crystal; symmetry; case; observed; functional; remark; result
L12 TiPd3; Pm-3m; on the lattice of TiZn3; -; DFT-r2SCAN; doubtful; DOS within ~0.2 eV of EF 0.312 states/eV per atom
ordered PbSe0.5Te0.5; P4mm; -; -; DFT-PBEsol; without LO-TO splitting; highest optical phonon frequency at Γ 98 1/cm
Mn2FePtPd4; Pmm2; -; -; DFT-PBE; not the ground state; "DOS within ~0.2 eV of EF 0.806 states/eV per atom; spin polarisation near the Fermi level -31.81 %; max. atomic spin moment ms 3.869 μ_B"
ordered ZrSi0.5Ge0.5; Pmmm; -; -; DFT-PBE; -; "crystallographic density Dx 6.229 g/cm³; mean nearest-neighbour distance 2.754 Å; lattice constant a 3.828 Å; unit-cell edge length b 3.960 Å; lattice parameter c 4.980 Å; mean bond length between the Zr site and its 12 nearest neighbours 3.025 Å"
NiSi2; Fm-3m; -; -; GFN1-xTB (tight binding); without LO-TO splitting; highest optical phonon frequency at Γ 188 1/cm
W2PtAl5; P4/mmm; -; -; PW91; doubtful: it includes the strain energy of another functional's geometry; formation energy per atom -0.15 eV per atom
PbS; P63/mmc; -; "PbS (Fm-3m): Poisson's ratio 0.28 (300 K, ultrasonic pulse-echo); PbS (NaCl type, Fm-3m): longitudinal speed of sound 3460 m/s, transverse speed of sound 1910 m/s; PbS (cubic, Fm-3m): Young's modulus 84 GPa (polycrystal, 293 K, isotropic average from single-crystal data); PbS (galena, Fm-3m): shear modulus 31.9 GPa (single crystal, 298 K)"; MACE-MPA-0 (machine-learned potential); -; "arithmetic mean of the Voigt and Reuss shear moduli 21.56 GPa; Hill-averaged Young's modulus 56.22 GPa; ΔE relative to the B1 phase 55.50 meV/atom; Poisson's ratio from the Hill-averaged bulk and shear moduli 0.303; longitudinal wave speed cL in a polycrystal 3.257 km s⁻¹; polycrystalline shear wave velocity 1.730 km s⁻¹"
alpha-Si3N4; -; +1% biaxial strain in the (11-20) plane; -; DFT-PBEsol; -; "direction-averaged hole mass mh (harmonic mean) 1.433 m_0; energy relative to the unstrained structure 2.967 meV/atom; mean biaxial stress (tension positive) 4.472 GPa"
CsKTeCl6; F-43m; +3% biaxial strain in the (111) plane; -; PET-MAD-S 1.6 (machine-learned potential); -; V/N 32.2 Å^3/atom
Dy4FeCd; F-43m; -; -; DFT-PBE; -; V/N 25.2 Å^3/atom
Ta; Im-3m; -; volume 18.06 Å³/atom (diffraction); DFT-PBE; -; V/N 18.3 Å^3/atom
ordered W0.5Mo0.5S2; -; 2D slab, +6% uniaxial strain in its plane, at right angles to a shortest lattice vector; -; GFN1-xTB (tight binding); without LO-TO splitting; highest optical phonon frequency at Γ 418 1/cm